Computed values

Formula	Symmetry	System	Method	Remark	Result	measured
In6AlSb2As5	Cm	-	r2SCAN	-	crystallographic density Dx 5.398 g/cm^3; nearest-neighbor distance averaged over all atoms 2.626 angstrom; cell length a 19.01 angstrom; cell parameter along the b axis 4.366 angstrom; unit-cell edge length c 10.66 angstrom; lattice parameter β (conventional cell) 111.9 °	-
TiNb4VN6	Pmm2	at 8 GPa	LDA	-	density of electronic states g(E) within roughly 0.4 eV on either side of the Fermi level 0.519 states/eV per atom	-
ZrCl3	P-31m	-	vdW-DF-C09	-	D(EF) 0.852 states/eV per atom	-
rock-salt SnTe	Fm-3m	+2.4% uniaxial strain along [110], other dimensions held	LDA	-	E_strain 4.539 meV/atom; axial stress under uniaxial loading (tensile positive) 1.907 GPa	-
ScInBi2O6	R3	-	PBE	-	calculated band gap 2.9 eV	-
scheelite-type CaMoO4	I41/a	-1.5% biaxial strain in the (001) plane	r2SCAN	-	perpendicular strain ε⊥ along the (001) normal 1.194 %	-
W4SeTe7	P3m1	-1% uniaxial strain along [1-100]	revTPSS	-	calculated min. direct gap 0.689 eV	-
BaNb2O6	P4/mmm	-	PBEsol	-	atomic volume 14 A^3/atom	BaNb2O6 (P21/c): volume 13.86 Å³/atom (diffraction)
W4Ta3	C2/m	-	PBEsol	-	avg. NN distance at the Ta site (8 neighbors) 2.774 angstrom	-
Bi3SbTe6	-	sheet	HSE06	-	electron affinity χ 4.2 eV	-
GeHf2N4	Pm	-	PBEsol	doubtful	reciprocal of the direction-averaged inverse hole effective mass 2.027 mₑ	-
cubic PbTiO3	Pm-3m	started as Pmmm	HSE06	-	calculated band gap 2.7 eV	-